{"formula": "Au2InBi", "sg": "Pm, no. 6", "xc": "r2SCAN", "volume [Å^3/atom]": 23}
{"formula": "Fe2CuZn", "sg": "Cmm2, no. 35", "xc": "r2SCAN", "volume [Å^3/atom]": 12}
{"formula": "Ag5Au4Sn", "sg": "P-1, no. 2", "xc": "r2SCAN", "volume [Å^3/atom]": 18}
{"formula": "Ca2Pd3CuAs4", "sg": "P-4m2, no. 115", "xc": "r2SCAN", "volume [Å^3/atom]": 19}
{"formula": "LuIn3", "sg": "Pm-3m", "experiment": "volume = 23.59 Å³/atom (diffraction)", "xc": "r2SCAN", "volume [Å^3/atom]": 24}
{"formula": "MgCd2MnTe4", "sg": "Pmm2", "xc": "r2SCAN+rVV10", "volume [Å^3/atom]": 33}
{"formula": "Hf3CrB7", "sg": "Cmcm, no. 63", "xc": "r2SCAN", "volume [Å^3/atom]": 10}
{"formula": "Mg5Ga3", "sg": "I4/mcm", "xc": "r2SCAN", "volume [Å^3/atom]": 20}
{"formula": "Hf4PS5", "sg": "C2/m, no. 12", "xc": "r2SCAN", "volume [Å^3/atom]": 20}
{"formula": "La2FeRh3As4", "sg": "P-4m2, no. 115", "xc": "r2SCAN", "volume [Å^3/atom]": 19}
{"formula": "La4Pd3Te8", "sg": "P-4m2, no. 115", "xc": "r2SCAN+rVV10", "volume [Å^3/atom]": 27}
{"formula": "Cs3AtO4", "sg": "Imm2, no. 44", "xc": "r2SCAN+rVV10", "volume [Å^3/atom]": 25}